Simulation summary

Ra2Ba2O(O2)3 in Cmmm was studied in r²SCAN+rVV10, where its bulk elastic modulus equals 74 GPa.

Within r²SCAN+U, Mg2VO4 in I4_1/amd is found to have an O vacancy formation energy E_vac at the surface of 4.91 eV.

Within r²SCAN+rVV10, Li2C6(CO3) in P-3c1 is found to have a formation energy from the elements of -0.85 eV per atom.

HfZrO4 in P-1 was studied in r2SCAN meta-GGA, where its magnetic moment per atom equals 0.00 μB/atom.

Cd4Ti5N4 in P-3m1 was studied in r2SCAN meta-GGA, where its average surface energy γ_avg of the Wulff particle equals 0.75 J m⁻², its percentage of total facet area from the dominant form in the equilibrium morphology equals 57 %, its degree of flatness of the equilibrium particle shape equals 2.73, its equilibrium crystal shape (ECS) elongation equals 1, its Wadell sphericity of the Wulff polyhedron equals 0.73 and its ΔEf (5 nm particle) equals -1.137 eV per atom.

Within r²SCAN+rVV10, K4ZnAs2 in R-3m is found to have a volume of 35.6 A^3/atom. In the lab, K4ZnAs2 (R-3m) shows a volume of 36.67 Å³/atom (293 K, diffraction).

Within DFT (PBEsol), La3NTe in Pnma is found to have a G of 31 GPa and a Young's modulus E of 79 GPa.

CaTa2O6 in R3 was studied in r2SCAN meta-GGA, where its calculated smallest valence-to-conduction band separation at the same k-point equals 3.43 eV.

the (010) Cs2Cd3S4 surface in Ibam was studied in r²SCAN+rVV10, where its E_vac − E_VBM equals 5.01 eV.

the (210) antiperovskite Co3ZnN surface was studied in r2SCAN meta-GGA, where its surface energy γ equals 1.85 J m⁻².

Within DD-RSH-CAM, SbSi3N3 in P6_3mc is found to have a calculated electronic band gap from the dielectric-dependent range-separated hybrid DD-RSH-CAM of 2.72 eV.

Zr6IrTe2 in P-62m was studied in r2SCAN meta-GGA, where its formation energy from the elements equals -0.78 eV per atom.